Measurements on ZrAl3 (D023 tetragonal (tI16), I4/mmm) find a formation enthalpy of -206.4 kJ/mol (298 K, solution calorimetry in liquid Al). With r2SCAN, we obtain for cubic zirconium trialuminide a formation energy of -0.50 eV/atom. As measured, TlSbTe2 (R-3m) has a volume of 32.93 Å³/atom (diffraction). With r2SCAN+rVV10, we obtain for thallium antimony telluride [R-3m, no. 166] a volume of 33.3 Å³/atom. In the lab, Li3Sb (Fm-3m) shows a density of 3.34 g/cm³ (β, X-ray density). Calculations on β-lithium antimonide with r2SCAN+rVV10 yield a density of 3.41 g/cm³, an energy above competing phases of -76 meV/atom and a cohesive energy of 2.64 eV/atom. Calculations on AlMg8 [I4/mmm, no. 139] with r2SCAN+rVV10 yield a formation energy of 0.02 eV/atom. With r2SCAN, we obtain for NiZr5Sb3(10-10) [P6_3/mcm, no. 193] (spin polarization neglected) a surface energy of 1.15 J/m2. With r2SCANh, we obtain for Zn9Mg15Se16S8 [P1, no. 1] (spin polarization neglected) a density of 3.62 g/cm³. With r2SCAN+rVV10, we obtain for VTaC [P3m1, no. 156] a volume of 12.3 Å³/atom. Calculations on HfCs2O3 [Cmc2_1, no. 36] with r2SCAN yield a volume of 25.8 Å³/atom. Calculations on a K interstitial in Zn2MgS3 [Cmc2_1, no. 36] with r2SCAN, against HSE06's band edges yield a defect's donor level, below the conduction-band bottom of 0.19 eV and a defect's deepest level, from the nearer band edge of 0.19 eV. Experiment gives La (Fm-3m) a volume of 37.03 Å³/atom (diffraction). With r2SCAN, we obtain for lanthanum [P6_3/mmc, no. 194] (spin polarization neglected) a volume of 37.1 Å³/atom. With r2SCAN, we obtain for Sc5GeSe5 [C2/m, no. 12] a density of 4.73 g/cm³, an energy above competing phases of -18 meV/atom, a cohesive energy of 5.12 eV/atom and a states at Fermi level of 0.23 per eV per atom. With r2SCAN, we obtain for Ba3Sb2O6(010) [P-1, no. 2] (on: cation) an adsorption energy of CO on a metal or metalloid ion of -0.27 eV, an adsorption energy of H2O on a metal or metalloid ion of -1.08 eV and an adsorption energy of CO on a metal or metalloid ion less that of H2O of 0.81 eV. With r2SCAN, we obtain for PtCu3 [Pm-3m] a volume of 12.5 Å³/atom. Calculations on aluminum monoselenide [R3m, no. 160] with HSE06 yield a volume of 28.0 Å³/atom. With r2SCAN, we obtain for In2Sc [Cmmm, no. 65] a density of 6.73 g/cm³, an energy above competing phases of -18 meV/atom, a cohesive energy of 3.41 eV/atom and a states at Fermi level of 0.45 per eV per atom. Calculations on Sn3SrSe4 [Pm-3m, no. 221] with r2SCAN+rVV10 yield a volume of 27.9 Å³/atom. With r2SCAN, we obtain for ZrScSb [P4/nmm, no. 129] (spin polarization neglected) a formation energy of -0.84 eV/atom. Calculations on the (010) surface of TbNiGa4 [Cmcm] (no spin) with r2SCAN yield a surface energy of 1.17 J/m2. Calculations on the (011) surface of Ni8GeSi7 [P-1] (no spin) with r2SCAN yield a work function of 4.66 eV. Calculations on SnS3 [P2_1/m, no. 11] with r2SCAN+rVV10 yield a volume of 24.4 Å³/atom. With r2SCAN+rVV10, we obtain for Sr5As2P6 [C2/m] a volume of 26.2 Å³/atom. When Ge2SeS (alloy, Pnma) is measured, the ionisation energy is 5.6 eV (XPS). With band alignment in G0W0 (on r2SCAN's bands), we obtain for Ge2SeS(001) [Pmc2_1, no. 26] (remark: from the mean of two unlike faces) an ionisation energy by G0W0 at the most stable face of 5.58 eV and an electron affinity by G0W0 of 3.85 eV. With HSE06, we obtain for CsBaI3 [Cmcm] a theoretical least direct gap of 4.81 eV and a theoretical band gap with spin-orbit coupling of 4.30 eV. Calculations on CoLi2O2 [P-3m1, no. 164] with r2SCAN yield a theoretical band gap of 1.29 eV. Calculations on YScO4(201) [Cm, no. 8] with r2SCAN yield a surface energy of 1.04 J/m2. In experiments on TmCsSiS4 (P212121), the volume is 26.38 Å³/atom (diffraction). With r2SCAN, we obtain for TmCsSiS4 [P2_12_12_1, no. 19] a volume of 26.7 Å³/atom. Calculations on Zn3Ag2Y [P6/mmm, no. 191] with r2SCAN yield a density of 7.74 g/cm³, an energy above competing phases of 14 meV/atom, a cohesive energy of 2.66 eV/atom and a states at Fermi level of 0.44 per eV per atom. With r2SCAN+U, we obtain for LiMn3O13P3 [P2_1/m, no. 11] a formation energy of -2.29 eV/atom. Calculations on MgIn2SnAs4 [I-42m] with the study of doping limits (r2SCAN+rVV10, against HSE06's band edges) yield a n-type doping limit below the conduction-band bottom of -0.186 eV and a p-type doping limit above the valence-band top of 0.55 eV. With r2SCAN+rVV10, we obtain for the (10-13) surface of Ge3Te2Se [P3m1] a surface energy of 0.38 J/m2. Measurements on In11Sr3 (Immm) find a volume of 28.10 Å³/atom (170 K, diffraction). With r2SCAN+rVV10, we obtain for In11Sr3 [Immm, no. 71] a volume of 27.9 Å³/atom. Calculations on BaLiSb [P6_3/mmc, no. 194] with r2SCAN yield an energy of the cheapest swap of two unlike atoms of 2.65 eV.